First-principles data

Q: What does SevenNet-0 (machine-learned potential) give for MgZnNF (space group P-6m2, #187) (biaxial ε∥ = -1%, (0001) plane)?
A: The atomic volume is 12 Å^3/atom.

Q: What does SevenNet-0 (machine-learned potential) give for La4PbSb2 (space group I-42d, #122)?
A: The atomic volume is 33 Å^3/atom.

Q: What does MACE-MPA-0 (machine-learned potential) give for lithium manganese phosphate (LiMnPO4) (space group I-4, #82)?
A: The atomic volume is 13 Å^3/atom.
In experiments on LiMnPO4 (Pnma), the volume is 10.81 Å³/atom (diffraction).

Q: What does PBEsol give for CsLaCl4 (space group R-3m, #166) (at 6 gigapascals)?
A: The atomic volume is 28 Å^3/atom.

Task: estimate the r2SCAN result for ordered Si1.5Ge0.5C (space group I-4m2, #119).
Answer: atomic volume 14 Å^3/atom

Q: What does r2SCAN give for ThCu2H2 (space group P6/mmm, #191)?
A: The atomic volume is 12 Å^3/atom.

Q: What does PBE+U give for PbFe2O3 (space group P21/m)?
A: The atomic volume is 17 Å^3/atom.

Q: What does SevenNet-l3i5+D3(BJ) (machine-learned potential) give for ordered Cs0.25K0.75Cl (space group R-3m, #166) (-0.8% uniaxial strain parallel to [11-20])?
A: The atomic volume is 33 Å^3/atom.

Task: estimate the r2SCAN result for HfWN2 (space group P-6).
Answer: atomic volume 12 Å^3/atom

Q: What does PBEsol give for ordered W0.5Mo0.5Al5 (space group P312, #149)?
A: The atomic volume is 15 Å^3/atom.

Q: What does r2SCAN give for Ag3In3SnSb (space group Pm, #6) (biaxial ε∥ = +2.4%, (010) plane)?
A: The atomic volume is 24 Å^3/atom.

Task: estimate the MACE-MPA-0 (machine-learned potential) result for Pb2MnS3 (space group C2/m, #12).
Answer: atomic volume 24 Å^3/atom

Task: estimate the SCAN result for IrNi2Si6 (space group P-3m1, #164).
Answer: atomic volume 14 Å^3/atom

Task: estimate the r2SCAN result for fluorite-type cobalt disilicide (space group Fm-3m, #225) (+1% uniaxial strain parallel to [111]).
Answer: atomic volume 13 Å^3/atom
Experiment gives unstrained CoSi2 (Fm-3m) a volume of 12.87 Å³/atom (diffraction).

Q: What does SevenNet-l3i5 (machine-learned potential) give for Ru2FeNiSi8 (space group R3m)?
A: The atomic volume is 14 Å^3/atom.

Task: estimate the PBE result for Li2HfWO6 (space group R3, #146) (+1.2% uniaxial strain parallel to [0001]).
Answer: atomic volume 11 Å^3/atom

Task: estimate the PBE result for Pb2TiMnO6 (space group P4/mmm) (-1% biaxial strain in the (001) plane).
Answer: atomic volume 12 Å^3/atom

Q: What does GFN1-xTB (tight binding) give for Bi2Se (space group P-3m1, #164) (biaxial ε∥ = +2%, (10-10) plane) (remark: doubtful: the cells may differ in a second way, such as a distortion that only some of them made, so their differences needn't come from the stated change)?
A: The atomic volume is 29 Å^3/atom.

Task: estimate the MACE-MPA-0 (machine-learned potential) result for Ta2CrSi6 (space group C222, #21).
Answer: atomic volume 14 Å^3/atom

Q: What does PBEsol give for gallium-I (biaxial ε∥ = -1.2%, (001) plane)?
A: The atomic volume is 19 Å^3/atom.
As measured, unstrained Ga (Cmce) has a volume of 19.47 Å³/atom (diffraction).

Q: What does PET-OMAD-S (machine-learned potential) give for Ag5CuSn2 (space group Pmm2, #25)?
A: The atomic volume is 17 Å^3/atom.

Q: What does PET-OMat-S+D3(BJ) (machine-learned potential) give for LaScB2S6 (space group R-3, #148)?
A: The atomic volume is 21 Å^3/atom.

Task: estimate the PBEsol result for In2GaP2As (space group P3m1, #156).
Answer: atomic volume 25 Å^3/atom

Q: What does PET-OMat-S (machine-learned potential) give for Sn6SiO8 (space group P63mc) (-0.5% uniaxial strain along [0001])?
A: The atomic volume is 19 Å^3/atom.
Experiment gives unstrained Sn6SiO8 (P63mc) a volume of 18.77 Å³/atom (diffraction).

Task: estimate the LDA result for BaNbO2S (space group P4/mmm, #123).
Answer: atomic volume 16 Å^3/atom

Q: What does PET-OMat-S (machine-learned potential) give for In2NAs (space group P-4m2, #115) (at 4 gigapascals)?
A: The atomic volume is 21 Å^3/atom.

Task: estimate the PET-MAD-S 1.6 (machine-learned potential) result for NaZnGa8 (space group C2/m, #12).
Answer: atomic volume 19 Å^3/atom

Q: What does PBEsol give for InGaPSb (space group R3m, #160) (-1.5% uniaxial strain parallel to [11-20])?
A: The atomic volume is 27 Å^3/atom.

Task: estimate the PET-OMat-S+D3(BJ) (machine-learned potential) result for 3R-tungsten disulfide.
Answer: atomic volume 18 Å^3/atom
Measurements on it find a volume of 17.74 Å³/atom (diffraction).

Q: What does RPBE give for Na2LiF3 (space group P-3m1, #164) (biaxial ε∥ = -2%, (0001) plane)?
A: The atomic volume is 12 Å^3/atom.

Q: What does PBEsol give for PbGe2Se3 (space group P-3m1, #164)?
A: The atomic volume is 24 Å^3/atom.

Q: What does SevenNet-0 (machine-learned potential) give for Au3Cd2 (space group P-3m1, #164)?
A: The atomic volume is 21 Å^3/atom.